crystal & symmetry & system & theory & theoretical smallest direct gap [eV] & measured \\
\hline
ordered ZrSnS$_{3.5}$Se$_{0.5}$ & Pm & atomically thin sheet, 1L & HSE06+D3 & 1.262 & - \\
Y$_{2}$Te$_{3}$ & Fddd & (010) face, thickness t = 12.1 Å & HISS & 1.785 & - \\
Al$_{2}$SbBi & - & (110) thin film, thickness ≈ 9 Å, P substituted for the outermost Bi & hybrid DFT (HSE06) & 1.460 & - \\
Au$_{2}$Rb$_{4}$O & C2/m & - & mBEEF & 0.963 & - \\
TiCs$_{2}$Br$_{5}$I & I4mm & - & DFT (r2SCAN) & 1.456 & - \\
Sr2SiF8 & C2/m & (001) surface, 13.1 Å film & sX-LDA & 7.750 & - \\
scheelite LuPO$_{4}$ & - & (001) face, thickness t = 5.5 Å & hybrid DFT (HSE06) & 6.410 & bulk LuPO4 (I41/amd): optical gap 8.6 eV (host exciton creation energy) \\
SnPb$_{3}$Se$_{4}$ & I4/mmm & (100) face, thickness t = 9.1 Å & r²SCAN+rVV10 & 0.592 & - \\
ordered InP$_{0.4}$As$_{0.4}$Sb$_{0.2}$ & Cm & (010) face, thickness t = 8.6 Å & HISS & 1.890 & - \\
RhNbO4 & - & (001) film, about 13 Å thick (on the ordered crystal's own axes) & DFT (PBEsol) & 0.544 & - \\
YO2 & C2/m & (010) surface, 5.6 Å film & hybrid DFT (HSE06) & 3.521 & - \\
Sn$_{2}$Pb$_{5}$S$_{7}$ & P$\bar{1}$ & (001) face, thickness t = 9.2 Å & hybrid DFT (HSE06) & 1.184 & - \\